According to rev-vdW-DF2, trigonal GST-147 (remark: doubtful: the gap is so narrow that the bands may be crossed or inverted) has a calculated band gap of 0.10 eV. Experiment gives GeSb4Te7 (amorphous) an optical gap of 0.5 eV (film, optical transmission).

According to PBEsol, Ti2GeO6 (space group C222) (uniaxial strain ∥ [100]: -1.2%) has a calculated band gap of 3.74 eV.

According to revPBE, CdHgSe2 (space group P3m1) has a calculated band gap of 0.00 eV.

At the PBE level, InSc2N3 (space group P3m1) shows a calculated band gap of 1.74 eV.

According to HSE06@PBE, LaSbIn2O6 (space group P-3m1) (under 3 GPa) has a calculated band gap of 1.67 eV.

According to PBE, an atomically thin sheet of ordered MoS1.5Te0.5 (-1.5% in-plane biaxial strain) has a calculated band gap of 1.44 eV.

At the PBEsol level, Hf2N2O (space group Cmc2_1) (lattice fixed to that of Ti2N2O) shows a calculated band gap of 2.81 eV.

According to LDA, MgCuTe2 (space group P3m1) has a calculated band gap of 0.00 eV.

At the HSE06@PBE level, ordered Cd0.5Zn0.5F2 (space group I4_1/amd) shows a calculated band gap of 5.00 eV.

According to LDA, ordered WSe1.5Te0.5 (space group P3m1) (under 4 GPa) has a calculated band gap of 0.58 eV.

At the r2SCAN level, calcite-type ScBO3 (space group R-3c) shows a calculated band gap of 4.81 eV.

At the r2SCAN level, MnO (manganese(II) oxide) (space group I-4m2) (biaxially strained by +1.5% in the (001) plane) shows a calculated band gap of 0.42 eV. Experimentally, unstrained MnO (Fm-3m) has a band gap of 4.1 eV (powder, O K-edge x-ray emission and absorption).

According to r2SCAN+rVV10, ordered YSc0.5In0.5N2 (space group C2/m) (+2% biaxial strain parallel to (100), zero out-of-plane strain) has a calculated band gap of 1.30 eV.

According to LDA, BiNbC2 (space group P63mc) (at 2 GPa) has a calculated band gap of 0.16 eV.

According to LDA, ordered MoTa0.5Nb0.5O4 (space group Cmm2) (biaxially strained by -4.5% in the (001) plane) has a calculated band gap of 0.00 eV.

At the PBE level, perovskite potassium zinc fluoride (space group Pm-3m) (uniaxial strain ∥ [001]: +2%) shows a calculated band gap of 3.75 eV.

At the HSE03 level, LiI (space group P63mc) (-2.25% biaxial strain in the (0001) plane, other dimensions held) shows a calculated band gap of 5.38 eV. As measured, LiI (P63mc) has an optical gap of 6.12 eV (film, exciton spectrum).

At the HSE06 level, LiAu3O2 (space group R-3m) shows a calculated band gap of 1.97 eV.

At the GFN1-xTB (tight binding) level, AgCuBr2 (space group P3m1) (biaxially strained by +1.5% in the (0001) plane) shows a calculated band gap of 2.17 eV.

At the LDA level, ordered Ga0.5Al0.5Sb0.75As0.25 (space group Fmm2) shows a calculated band gap of 0.19 eV.

At the PBE level, CsRbGe2Cl6 (space group P4/mmm) shows a calculated band gap of 0.62 eV.

According to PW91, hcp Co (space group P63/mmc) (+1.6% biaxial strain in the (0001) plane, other dimensions held) has a calculated band gap of 0.00 eV. As measured, unstrained Co (P63/mmc) has a band gap of 0 eV (a metal, no gap).

At the LAK level, NbAg (space group P4/mmm) (biaxially strained by -3% in the (001) plane) shows a calculated band gap of 0.00 eV.

According to HSE06@PBE, GeSi2O6 (space group C222) (uniaxial strain ∥ [001]: +1%) has a calculated band gap of 6.52 eV.

At the PBE0@PBE level, WMo2S6 (space group Cm) (biaxially strained by -1.5% in the (001) plane) shows a calculated band gap of 2.05 eV.

At the B3LYP level, SnO2 (tin dioxide) (space group P4_2/nmc) shows a calculated band gap of 2.42 eV. In experiments on SnO2 (P42/mnm), the band gap is 3.5 eV (approximate).

According to HSEsol, La2ScAlO6 (space group P4/mmm) (at 6 GPa) has a calculated band gap of 4.29 eV.

At the SCAN level, a sheet of Sb2S3 (+0.8% uniaxial strain along a shortest lattice vector) shows a calculated band gap of 0.85 eV.

At the PBE+D3(BJ) level, TaMoSe4 (space group P-6m2) (uniaxial strain ∥ [1-100]: -1.2%) shows a calculated band gap of 0.00 eV.

At the r2SCAN level, β-quartz silica (uniaxial strain ∥ [1-100]: +1%) shows a calculated band gap of 6.27 eV. Experimentally, unstrained SiO2 (phase not stated) has a band gap of 9.0 eV (300 K).

At the PBE0@PBE level, wurtzite magnesium telluride (biaxially strained by -1.2% in the (0001) plane) shows a calculated band gap of 3.98 eV. In the lab, unstrained MgTe (β, wurtzite, P63mc) shows a band gap of 3.49 eV (direct).

At the PBE0@PBE level, a sheet of MoSSe (-1% biaxial strain in its plane) shows a calculated band gap of 2.86 eV.